DFT results

According to r²SCAN+rVV10, CsAgSiTe3 (space group P213) (temperature: 300) has a c-axis phonon thermal conductivity κ_ph at T = 300 K (Boltzmann transport equation, r²SCAN meta-GGA) of 0.20 W m-1 K-1.
At the r²SCAN level, CdGe8S (space group R3m) (temperature: 300) shows a c-axis phonon thermal conductivity κ_ph at T = 300 K (Boltzmann transport equation, r²SCAN meta-GGA) of 7.96 W m-1 K-1 and a r2SCAN isotope effect P = (κ_pure − κ_nat)/κ_nat on the lattice thermal conductivity at 300 K of 8.6 %.
According to r²SCAN, LiBe2GaTe4 (space group I-42m) (temperature: 300) has a c-axis phonon thermal conductivity κ_ph at T = 300 K (Boltzmann transport equation, r²SCAN meta-GGA) of 14.38 W m-1 K-1 and a r2SCAN isotope effect P = (κ_pure − κ_nat)/κ_nat on the lattice thermal conductivity at 300 K of 8.8 %.
At the r²SCAN level, ZnGeN2 (space group I-42d) (temperature: 300) shows a c-axis phonon thermal conductivity κ_ph at T = 300 K (Boltzmann transport equation, r²SCAN meta-GGA) of 69.29 W m-1 K-1.
At the r²SCAN level, AlAg2BSe4 (space group #82) shows a c-axis phonon thermal conductivity κ_ph at T = 300 K (Boltzmann transport equation, r²SCAN meta-GGA) of 0.61 W m-1 K-1.
According to r²SCAN, the palladium tin oxide Pd3SnO8 (space group #12) (temperature: 300) has a c-axis phonon thermal conductivity κ_ph at T = 300 K (Boltzmann transport equation, r²SCAN meta-GGA) of 18.73 W m-1 K-1.
At the r²SCAN level, BeAg2GeTe4 (space group #82) (temperature: 300) shows a c-axis phonon thermal conductivity κ_ph at T = 300 K (Boltzmann transport equation, r²SCAN meta-GGA) of 1.55 W m-1 K-1.
According to r²SCAN, the indium gallium nitride InGa3N4 (space group #31) (temperature: 300) has a c-axis phonon thermal conductivity κ_ph at T = 300 K (Boltzmann transport equation, r²SCAN meta-GGA) of 84.75 W m-1 K-1. In experiments on In0.25Ga0.75N (alloy, P63mc), the thermal conductivity is 2.8 W/(m K) (film, 608 nm, 295 K, time-domain thermoreflectance).
At the r²SCAN level, Mg2Ca3O2N2 (space group #166) (temperature: 300, grain: 20) shows a c-axis phonon thermal conductivity κ_ph at T = 300 K (Boltzmann transport equation, r²SCAN meta-GGA) of 9.69 W m-1 K-1.
According to r²SCAN+rVV10, RaHfSe3 (space group Pnma) (temperature: 300) has a c-axis phonon thermal conductivity κ_ph at T = 300 K (Boltzmann transport equation, r²SCAN meta-GGA) of 0.48 W m-1 K-1.
According to r²SCAN, the cadmium aluminum tin antimonide CdAl2SnSb4 (space group #82) (temperature: 300) has a c-axis phonon thermal conductivity κ_ph at T = 300 K (Boltzmann transport equation, r²SCAN meta-GGA) of 10.05 W m-1 K-1.
According to r²SCAN, the tantalum iron arsenide TaFeAs (space group #216) (temperature: 300) has a c-axis phonon thermal conductivity κ_ph at T = 300 K (Boltzmann transport equation, r²SCAN meta-GGA) of 28.19 W m-1 K-1.
At the r²SCAN level, AlC2P (space group #26) (temperature: 300, grain: 20) shows a c-axis phonon thermal conductivity κ_ph at T = 300 K (Boltzmann transport equation, r²SCAN meta-GGA) of 257.19 W m-1 K-1.
At the r²SCAN level, MgLiB3C3 (space group #182) (temperature: 300) shows a c-axis phonon thermal conductivity κ_ph at T = 300 K (Boltzmann transport equation, r²SCAN meta-GGA) of 11.29 W m-1 K-1 and a r2SCAN isotope effect P = (κ_pure − κ_nat)/κ_nat on the lattice thermal conductivity at 300 K of 12.1 %.
According to r²SCAN, Yb2OsH6 (space group Fm-3m) (temperature: 300) has a c-axis phonon thermal conductivity κ_ph at T = 300 K (Boltzmann transport equation, r²SCAN meta-GGA) of 8.97 W m-1 K-1.
According to r²SCAN, AgCu2VSe4 (space group P-42m) (temperature: 300) has a c-axis phonon thermal conductivity κ_ph at T = 300 K (Boltzmann transport equation, r²SCAN meta-GGA) of 2.54 W m-1 K-1.
According to r²SCAN, Al2AgGe2As5 (space group #5) (temperature: 300, grain: 50) has a c-axis phonon thermal conductivity κ_ph at T = 300 K (Boltzmann transport equation, r²SCAN meta-GGA) of 8.22 W m-1 K-1 and a fraction of bulk lattice thermal conductivity retained at a grain size of 50 nm at 300 K (r2SCAN) of 30 %.
According to r²SCAN, Be2TeSe (space group #122) (temperature: 300) has a c-axis phonon thermal conductivity κ_ph at T = 300 K (Boltzmann transport equation, r²SCAN meta-GGA) of 43.59 W m-1 K-1 and a r2SCAN isotope effect P = (κ_pure − κ_nat)/κ_nat on the lattice thermal conductivity at 300 K of 54.9 %.
According to r²SCAN+rVV10, the vanadium rhenium sulfide VReS4 (space group #51) (temperature: 300) has a c-axis phonon thermal conductivity κ_ph at T = 300 K (Boltzmann transport equation, r²SCAN meta-GGA) of 55.61 W m-1 K-1.
At the r²SCAN level, zircon-type yttrium vanadate (temperature: 300) shows a c-axis phonon thermal conductivity κ_ph at T = 300 K (Boltzmann transport equation, r²SCAN meta-GGA) of 11.55 W m-1 K-1 and a r2SCAN lattice thermal conductivity to linear CTE ratio κ_L/α at 300 K of 2.62 MW/m. In the lab, YVO4 (I41/amd) shows a thermal conductivity of 12.1 W/(m K) (along c, 295 K, quasi-one-dimensional flash method).
According to r²SCAN+rVV10, the calcium cadmium antimonide Ca2CdSb2 (space group #36) (temperature: 300) has a c-axis phonon thermal conductivity κ_ph at T = 300 K (Boltzmann transport equation, r²SCAN meta-GGA) of 0.61 W m-1 K-1.
At the r²SCAN level, SnCdAgLiSe4 (space group #7) (temperature: 300) shows a c-axis phonon thermal conductivity κ_ph at T = 300 K (Boltzmann transport equation, r²SCAN meta-GGA) of 1.33 W m-1 K-1.
According to r²SCAN+rVV10, the indium gallium phosphide InGaP2 (space group #26) (temperature: 300) has a c-axis phonon thermal conductivity κ_ph at T = 300 K (Boltzmann transport equation, r²SCAN meta-GGA) of 47.27 W m-1 K-1.
At the r²SCAN level, In2AsP (space group #115) (temperature: 300) shows a c-axis phonon thermal conductivity κ_ph at T = 300 K (Boltzmann transport equation, r²SCAN meta-GGA) of 40.08 W m-1 K-1.